Task: estimate the WC result for FeCo3 in Pm-3m.
Answer: magnetic moment per atom 1.84 μB per atom

Task: estimate the DFT-PBEsol result for cubic Mn$_{3}$Al in Pm$\bar{3}$n, No. 223.
Answer: magnetic moment per atom 0.13 μB per atom

Task: estimate the vdW-DF-C09 result for tetragonal Ca$_{2}$Fe$_{2}$OS$_{2}$F$_{2}$ in I4/mmm, No. 139 (in the unit cell of Sr$_{2}$Fe$_{2}$OS$_{2}$F$_{2}$).
Answer: magnetic moment per atom 0.84 μB per atom

Task: estimate the DFT-PBEsol result for cubic Ca$_{3}$MnO$_{4}$ in Pm$\bar{3}$m, No. 221.
Answer: magnetic moment per atom 0.00 μB per atom

Task: estimate the LAK result for orthorhombic FeTaO$_{4}$ in Cmmm, No. 65 (remark: not the ground state).
Answer: magnetic moment per atom 0.83 μB per atom

Task: estimate the WC result for FePd in R-3m.
Answer: magnetic moment per atom 1.64 μB per atom
Experimentally, FePd (alloy, Fm-3m) has a saturation moment per atom of 1.685 μB (magnetic induction).

Q: What does rev-vdW-DF2 give for MoNiSi in F-43m?
A: The magnetic moment per atom is 0.42 μB per atom.

Task: estimate the DFT-r2SCAN result for orthorhombic InMnZrF$_{7}$ in Cmcm, No. 63.
Answer: magnetic moment per atom 0.50 μB per atom

Q: What does DFT-r2SCAN give for trigonal BeNiO$_{2}$ in P3m1, No. 156?
A: The magnetic moment per atom is 0.50 μB per atom.

Q: What does DFT-PBE give for silver chromium disulfide (AgCrS₂) in No. 166 (cell parameters taken from AuCrS₂)?
A: The magnetic moment per atom is 0.00 μB per atom.

Task: estimate the PBE+D3(BJ) result for YVSe4 in P-6m2 (on the lattice of BiVSe4).
Answer: magnetic moment per atom 0.17 μB per atom

Task: estimate the DFT-PBEsol result for tetragonal CsMn$_{2}$P$_{2}$ in I4/mmm, No. 139 (biaxial ε$_{∥}$ = -2.25%, (110) plane).
Answer: magnetic moment per atom 0.72 μB per atom